DFT results

formula  space group  functional  V/N [Å3/atom]  measured
GaInO3  Cmc2_1  rev-vdW-DF2  12.7  GaInO3 (P63/mmc): volume 11.42 Å³/atom (diffraction)
CrNa3H6  C2/m  SevenNet-l3i5 (machine-learned potential)  11.6  -